Simulation summary

Task: estimate the DFT (PBE) result for CoNi3Si2 in P-3m1.
Answer: mass per unit volume 7.395 g/cm^3, average nearest-neighbor distance 2.333 Å, lattice constant a 3.890 Å, unit-cell parameter c 4.988 Å and mean Co-site bond distance (CN = 14) 2.552 Å

Task: estimate the DFT (PBE) result for YRe2SiC in Cmcm.
Answer: mass per unit volume 10.60 g/cm^3, average nearest-neighbor distance 2.211 Å, lattice constant a 3.953 Å, lattice constant b 10.93 Å, unit-cell parameter c 7.276 Å and mean Y-site bond distance (CN = 17) 3.164 Å

Task: estimate the DFT (PBEsol) result for HfNb in Cm.
Answer: mass per unit volume 11.62 g/cm^3, average nearest-neighbor distance 2.826 Å, lattice constant a 10.69 Å, lattice constant b 3.337 Å, unit-cell parameter c 6.886 Å and β (conventional cell) 108.6 degrees

Q: What does DFT-LDA give for Pb2TiMnO6 in P4/mmm?
A: The mass per unit volume is 9.017 g/cm^3, the average nearest-neighbor distance is 2.051 Å, the lattice constant a is 3.849 Å, the unit-cell parameter c is 7.624 Å and the mean Pb-site bond distance (CN = 12) is 2.713 Å.

Task: estimate the DFT (PBEsol) result for La2Sn2O7 in Fd-3m (-3% biaxial strain in the (001) plane).
Answer: mass per unit volume 7.038 g/cm^3, average nearest-neighbor distance 2.123 Å, distance from lanthanum to the closest atom in its first coordination shell 2.292 Å, maximum first-shell La–neighbour separation r_max 2.602 Å and strain along the (001) plane normal 2.735 %

Task: estimate the DFT (PBEsol) result for SnCdSe2 in R-3m.
Answer: mass per unit volume 6.666 g/cm^3, average nearest-neighbor distance 2.864 Å, lattice constant a 4.122 Å and mean Cd-site bond distance (CN = 6) 2.833 Å

Experiment gives Ba3PbO (Pm-3m) a = 5.489 Å (single crystal, 295 K, single-crystal X-ray diffraction).
Q: What does DFT (PBEsol) give for inverse perovskite Ba3PbO in Pm-3m?
A: The mass per unit volume is 6.508 g/cm^3, the average nearest-neighbor distance is 2.952 Å, the lattice constant a is 5.452 Å and the mean Ba-site bond distance (CN = 2) is 2.726 Å.

Task: estimate the DFT (PBE) result for Mg3CuO4 in Pm-3m.
Answer: mass per unit volume 4.353 g/cm^3, average nearest-neighbor distance 2.122 Å, lattice constant a 4.245 Å and mean Cu-site bond distance (CN = 6) 2.122 Å